Computed values

formula & symmetry & case & lab value & functional & remark & result \\
\hline
BN & P63/mmc & - & - & at 0 K, the Pockels tensor & - & largest clamped Pockels coefficient r 0.00 pm/V; clamped n³r over the permittivity along the field in the best direction 0.00 pm/V; largest clamped n³r 0.00 pm/V \\
ZrNb13N & P4/mmm & - & - & isotropic Eliashberg theory in PBEsol & - & superconducting temperature by isotropic Eliashberg theory 13.4 K \\
(201)-oriented Zr3S4 surface & Cmmm & - & - & DFT (r2SCAN) & - & work function 3.58 eV \\
Ca4YScN4 & P2/m & - & - & DFT (r2SCAN) & - & bulk modulus 58 GPa \\
TiNbO3N & C2/m & - & - & r2SCAN+U & - & bulk modulus 186 GPa \\
CdSb2 & Pna21 & - & - & DFT (r2SCAN) & - & bulk modulus 37 GPa \\
Ba5La3Zn3TaO15 & P63mc & - & - & DFT (r2SCAN) & - & density 6.64 g/cm³; energy above competing phases 11 meV/atom; cohesive energy 5.78 eV/atom \\
MnFeN2 & P-4m2 & - & - & DFT (r2SCAN) & - & volume 10.8 Å³ per atom \\
ordered Bi2Se1.5S1.5 & Pmc21 & - & - & r2SCAN+rVV10 & - & shear modulus 17 GPa; Young's modulus 44 GPa \\
Na2CaAu2 & P42/mnm & - & - & DFT (r2SCAN) & - & net moment 0.00 μB per atom \\
MgPdCu2AuBi & Cm & - & - & DFT (r2SCAN) & - & volume 17.0 Å³ per atom \\
(ClF2)(PF6) & Pcca & - & - & hybrid DFT (HSE06) & - & calculated band gap 5.44 eV \\
(001)-oriented HfSnGeS4 surface & Pnma & - & - & r2SCAN+rVV10 & - & surface energy 0.28 J/m² \\
cubic BaZrO3 & - & - & electronic permittivity = 4 & DFT (r2SCAN) & - & electronic permittivity 4.48; lowest optical vibration at Γ 104 cm⁻¹; highest vibration at Γ, with the longitudinal shift 691 cm⁻¹; mean frequency of the polar vibrations 126 cm⁻¹ \\
Li2Ga2Nb2O9 & P-3c1 & (10-10) surface & - & DFT (r2SCAN) & - & surface energy 1.04 J/m² \\
cubic NiP2 & - & - & NiP2 (C2/c): volume = 14.59 Å³/atom (diffraction) & hybrid DFT (HSE06) & - & volume 13.2 Å³ per atom \\
Ac3ThBi4 & C2/m & - & - & anisotropic Eliashberg theory in r2SCAN & - & superconducting temperature by anisotropic Eliashberg theory in r2SCAN 0.0 K \\
LiGaGe2N4 & I-4 & temperature: 300 & - & DFT (r2SCAN) & - & lattice thermal conductivity along c at 300 K by the Boltzmann equation in r2SCAN 83.35 W/(m K); rise in the lattice thermal conductivity in r2SCAN at 300 K with one isotope of each element 13.3 % \\
(0001)-oriented NaPd3Hg5 surface & P6/mmm & - & - & DFT (r2SCAN) & - & work function 3.89 eV \\
(102)-oriented TaSi2 surface & I4/mmm & - & - & DFT (r2SCAN) & - & surface energy 2.12 J/m² \\
BaCa6Mg3Sn2Si6O24 & P-3 & - & - & r2SCAN+rVV10 & - & energy above competing phases 55 meV/atom \\
(ClF2)(AsF6) & C2/c & - & (ClF2)(AsF6) (monoclinic): density = 2.874 g/cm³ (single crystal, X-ray density, single-crystal X-ray diffraction) & r2SCAN+rVV10 & - & density 3.15 g/cm³; energy above competing phases -53 meV/atom; cohesive energy 2.84 eV/atom \\
PdSbTe & P213 & - & volume = 23.27 Å³/atom (diffraction) & r2SCAN+rVV10 & - & volume 23.7 Å³ per atom \\
CaY4ReIr2AlH24 & R3m & - & - & DFT (r2SCAN) & - & bulk modulus 64 GPa \\
mitrofanovite Pt3Te4 & - & spin-orbit: if heavy & - & Eliashberg theory (on r2SCAN's linear response, with PBEsol's spin-orbit correction) & - & superconducting temperature by isotropic Eliashberg theory 0.0 K; superconducting temperature by anisotropic Eliashberg theory in r2SCAN, with any correction for spin-orbit coupling 0.0 K; electron-phonon coupling λ 0.31; logarithmic mean energy of the phonons that couple in r2SCAN, with any correction for spin-orbit coupling 10.0 meV; Sommerfeld coefficient γ in r2SCAN, with any correction for spin-orbit coupling 7.06 mJ/(mol K²); product of λ and the phonons' mean square energy in r2SCAN, with any correction for spin-orbit coupling 52 meV² \\
Ag2BeSiO4 & P1 & temperature: 300 & - & hybrid DFT (HSE06) & - & lattice thermal conductivity along c at 300 K by the Boltzmann equation in HSE06 2.08 W/(m K) \\
Y2PSe & P4/mmm & - & - & G0W0@r2SCAN & - & lifetime of electrons at 2 eV by G0W0 6.3 fs; inelastic mean free path of electrons at 2 eV by G0W0 4.4 nm; inelastic mean free path of electrons at 5 eV by G0W0 1.1 nm; lifetime of holes at 2 eV by G0W0 19.0 fs; inelastic mean free path of holes at 2 eV by G0W0 8.7 nm \\
(100)-oriented LaRhPdSn2 surface & P21/m & - & - & DFT (r2SCAN) & - & work function 4.11 eV \\
K2Cu3Se3 & Cmcm & - & - & r2SCAN+rVV10 & - & volume 26.4 Å³ per atom \\
SrPbAlGeO6 & F-43m & - & - & r2SCAN+rVV10 & the magnetic order is undecided & largest atomic moment 0.07 μB; magnetisation 0.05 T; size of the spin polarisation at Fermi level 33 % \\
SrCaTaN3 & Cc & - & - & r2SCANh & - & net moment 0.00 μB per atom \\
Cd4SiAs4 & P21 & (010) surface & - & r2SCAN+rVV10 & - & surface energy 0.63 J/m² \\